DFT results

Zr4Rh3Co (space group Pm) by r2SCAN+rVV10 -> volume 17.4 Å3/atom
ordered PbSe0.5Te0.5 (space group R3m, no. 160), selenium-site antimony (SbSe), 1 out of 7 by r2SCAN -> lattice parameter a 4.379 Å, cell length c 24.11 Å, average distance from the dopant site to its 6 nearest neighbors 3.212 Å, per-atom volume change ΔV/V_0 -0.186 %
ScOI, oxygen-site sulfur (SO) (site 2 of 2) in a sheet, 1 out of 8 by LDA (remark: doubtful) -> valence band maximum below the vacuum level 6.10 eV
ζ-Ti4N3(11-20), film thickness 4.5 Å by PBEsol -> surface energy 2.84 J m⁻²
Ca2Pt3AuGe4 (space group C222) by BEEF-vdW -> density of states within about 0.4 eV of the Fermi energy 0.438 states/eV per atom
Zr3S2Se4, selenium-site antimony (SbSe) (site 1 of 2) in a sheet, 1 out of 12 by vdW-DF-cx (remark: doubtful) -> electron work function 5.52 eV
NiPt3Fe8 (space group Pmmm, no. 47), neutral platinum vacancy (VPt) (next to 10 Fe and 2 Ni), periodic cell with 48 atoms by r2SCAN -> density of states within about 0.4 eV of the Fermi energy 0.672 states/eV per atom, spin polarization near the Fermi level -64.32 %, total magnetic moment per cell 103.1 μB, largest single-site spin moment (m_max) 3.175 μB
Al5In3P6As2 (space group Pm, no. 6), indium-site mercury (HgIn) (site 2 of 3), 1 out of 6 by r2SCAN -> substitutional energy 1.84 eV
Cu5Si2S7 (space group P1, no. 1), copper-site nickel (NiCu) (site 3 of 3), 1 out of 10 by PET-OMat-S (machine-learned potential) -> substitutional energy 0.33 eV
ZnMg2BN3 (space group P63/mmc, no. 194), zinc-site aluminum (AlZn), 1 out of 6 by PBEsol -> substitutional energy -0.69 eV
CuIrPt2Ni4Al8 (space group C2/m) by PBEsol -> density of states within about 0.4 eV of the Fermi energy 0.409 states/eV per atom, energy of mixing ΔE_mix (reference states: IrPtNi2Al4 and CuPtNi2Al4, both in space group R-3m) 1.343 meV atom⁻¹
Ni8Ti(100) (space group I4/mmm, no. 139), film thickness 14.9 Å by PBEsol -> surface energy 2.88 J m⁻²
Mg4Se2I3Br (space group Cm, no. 8) by r2SCAN+D3(BJ) -> bulk modulus 25 GPa
RuB2 (space group Pmmn), (100) surface, 14.3 Å film by HSE06 -> calculated electronic band gap 0.00 eV [experimental value: bulk RuB2 (Pmmn): band gap 0 eV (a metal, no gap)]
YSc2Te4 (space group C2/m), (001) surface, 12.8 Å film by SevenNet-l3i5 (machine-learned potential) -> surface energy 0.83 J m⁻²
In4IrSc5 (space group P4/mmm, no. 123) by r2SCAN -> spin polarization near the Fermi level 3.00 %, polycrystalline shear modulus in the Voigt-Reuss-Hill approximation 46.05 GPa, VRH Young's modulus 116.5 GPa, elastic stiffness c11 125.0 GPa, elastic stiffness c12 53.85 GPa, elastic stiffness c13 65.53 GPa
NiCu4Co3 (space group Pm, no. 6) by SevenNet-l3i5 (machine-learned potential) -> volume 11.3 Å3/atom
InGeS3 (space group C2/m) by MS-PBEl -> hole eff. mass (directional harmonic avg.) 0.873 m₀
Al3InN2P2 (space group P3m1, no. 156) by HSE06 -> density of states within about 0.4 eV of the Fermi energy 0.059 states/eV per atom
In3AuCa3Ge2 (space group P31m, no. 157), neutral gold-on-germanium antisite defect (AuGe), periodic cell with 27 atoms by HSE06 -> density of states within about 0.4 eV of the Fermi energy 0.217 states/eV per atom
SbSeCl (space group P3m1, no. 156), 2D slab, 1 monolayer by evGW0@r2SCAN -> calculated electronic band gap 2.82 eV
BiGa2Sr5 (space group Fmmm, no. 69) by PBEsol -> lattice parameter a 11.93 Å, b lattice parameter 11.94 Å, cell length c 15.53 Å
Bi2Pd5Sr, (001)-oriented slab, ≈12-Å-thick layer with the outermost Bi substituted by Sb, indices in the ordered crystal's lattice basis by PBEsol -> electron work function 4.68 eV
marrite (PbAgAsS3) by HSE06 (remark: doubtful: it includes the strain energy of another functional's geometry) -> ΔH_f -0.32 eV atom⁻¹